Calculated properties

TiFe2Cd (P4/mmm) by r2SCAN+rVV10 (remark: doubtful) => volume 14.9 Å^3/atom
Hf4MnFe3 (P4/mmm), at 2 GPa by optPBE-vdW => volume 15.4 Å^3/atom
tetragonal Cr4Ru (I4/m, tetragonal), -1% biaxial strain in the (100) plane by MACE-MPA-0 (machine-learned potential) => volume 12.0 Å^3/atom
tetragonal LaLuAl2O6 (P4/mmm, tetragonal) by DFT-HSE06 => volume 10.3 Å^3/atom
cubic NaZnPbSb (F-43m, cubic) by vdW-DF3-opt2 => volume 26.7 Å^3/atom
orthorhombic Nb4N3 (Cmmm, orthorhombic) by DFT-PBEsol => volume 11.6 Å^3/atom
hexagonal WRh3 (P63/mmc, hexagonal) by PET-MAD-S 1.6 (machine-learned potential) => volume 14.1 Å^3/atom [measured: volume 14.00 Å³/atom (diffraction)]
rhombohedral Zr2Mn3Ga (R-3m, rhombohedral), at 5 GPa by PET-OMat-S (machine-learned potential) => volume 14.4 Å^3/atom
SnNi2AuIn2 (Cmmm) by DFT-PBEsol => volume 18.4 Å^3/atom
tetragonal CoZn6Pd (P4/mmm, tetragonal), at 20 GPa by DFT-r2SCAN => volume 11.8 Å^3/atom
Mo5WRu4 (P4/mmm) by PET-OMat-S (machine-learned potential) => volume 15.2 Å^3/atom
hexagonal ScNiGa (P-62m, hexagonal), -1.5% uniaxial strain along [1-100] by PET-OMat-S (machine-learned potential) => volume 15.6 Å^3/atom
hexagonal Re2GaC (P63/mmc, hexagonal) by DFT-r2SCAN => volume 12.5 Å^3/atom
Hg2Sn2AsSb3 (Amm2) by SevenNet-l3i5 (machine-learned potential) => volume 34.7 Å^3/atom
orthorhombic CsMg3CdSb3 (Pmm2, orthorhombic) by r2SCAN+D3(BJ) => volume 31.5 Å^3/atom
hexagonal NaPdSb (P63/mmc, hexagonal) by DFT-PBEsol => volume 19.4 Å^3/atom
trigonal S (P3221, trigonal), +4.5% biaxial strain in the (11-20) plane by r2SCAN+D3(BJ) => volume 25.3 Å^3/atom [measured: unstrained S (Fddd): volume 25.32 Å³/atom (diffraction)]
hexagonal Sc3RuCoGa4 (P-6, hexagonal) by DFT-PBEsol => volume 16.0 Å^3/atom
monoclinic V8CrTa (C2/m, monoclinic) by DFT-PBEsol => volume 13.2 Å^3/atom
rhombohedral MgCd3S2Se2 (R3m, rhombohedral), +3% biaxial strain in the (0001) plane by PET-MAD-S 1.6 (machine-learned potential) => volume 21.7 Å^3/atom
tetragonal UNi2P2 (I4/mmm, tetragonal) by DFT-PBEsol => volume 13.6 Å^3/atom
trigonal ordered Zr0.5Ti2.5C2 (P3m1, trigonal) by MACE-MPA-0 (machine-learned potential) => volume 13.1 Å^3/atom
monoclinic Pd8Sn2Bi (C2/m, monoclinic), -0.8% uniaxial strain along [100] by DFT-r2SCAN => volume 16.9 Å^3/atom
SnC12Si (R3m) by DFT-r2SCAN => volume 7.6 Å^3/atom